Calculated properties

DFT (r2SCAN) gives IrCu2Al3 (P-3m1) a density ρ of 8.427 g/cc, a mean distance to the closest neighbouring atom of 2.561 angstrom, a length of lattice vector a of 4.202 angstrom, a length of lattice vector c of 5.159 angstrom and a mean Ir-site bond distance (CN = 8) of 2.580 angstrom. DFT (r2SCAN) gives YTiIr2 intermetallic (P4/mmm) a density ρ of 12.54 g/cc, a mean distance to the closest neighbouring atom of 2.750 angstrom, a length of lattice vector a of 3.097 angstrom, a length of lattice vector c of 7.197 angstrom and a mean Ir-site bond distance (CN = 13) of 2.934 angstrom. In the lab, Sr4Bi2O (I4/mmm) shows a = 4.995 Å (single crystal, 298 K, single-crystal X-ray diffraction). DFT (r2SCAN) gives strontium bismuth oxide (Sr4Bi2O) (I4/mmm) a density ρ of 5.880 g/cc, a mean distance to the closest neighbouring atom of 2.888 angstrom, a length of lattice vector a of 5.023 angstrom, a length of lattice vector c of 17.56 angstrom and a mean first-shell distance ⟨R⟩ for the Sr site of 2.652 angstrom. DFT (r2SCAN) gives C1 N3 Nb2 Ti2 (P2/m) a density ρ of 6.791 g/cc, a mean distance to the closest neighbouring atom of 2.158 angstrom, a length of lattice vector a of 5.175 angstrom, a cell length b of 2.995 angstrom, a length of lattice vector c of 5.293 angstrom and a β (conventional cell) of 90.16 °. DFT (r2SCAN) gives Cl3 Cs2 I1 Pb1 (I4mm) a density ρ of 3.950 g/cc, a mean distance to the closest neighbouring atom of 3.118 angstrom, a length of lattice vector a of 5.679 angstrom, a length of lattice vector c of 18.41 angstrom and a mean nearest-neighbour distance of Cl of 2.825 angstrom. DFT-PBEsol gives La3Ga intermetallic (I4/mmm) a density ρ of 7.225 g/cc, a mean distance to the closest neighbouring atom of 3.367 angstrom, a length of lattice vector a of 4.762 angstrom, a length of lattice vector c of 9.860 angstrom and a mean Ga-site bond distance (CN = 12) of 3.407 angstrom. Measurements on Ga2Te5 (tetragonal, I4/m) find a density of 5.85 g/cm³. r2SCAN+D3(BJ) predicts that gallium telluride (Ga2Te5) (Cmc21) has a density ρ of 5.689 g/cc, a mean distance to the closest neighbouring atom of 2.664 angstrom, a length of lattice vector a of 4.167 angstrom, a cell length b of 16.09 angstrom, a length of lattice vector c of 13.54 angstrom and an average bond length from Ga to its 4 closest atoms of 2.655 angstrom. DFT (r2SCAN) predicts that Hf2VMo2 intermetallic (R-3m) has a density ρ of 11.48 g/cc, a mean distance to the closest neighbouring atom of 2.708 angstrom, a length of lattice vector a of 4.644 angstrom, a length of lattice vector c of 13.93 angstrom and a mean Hf-site bond distance (CN = 14) of 3.015 angstrom.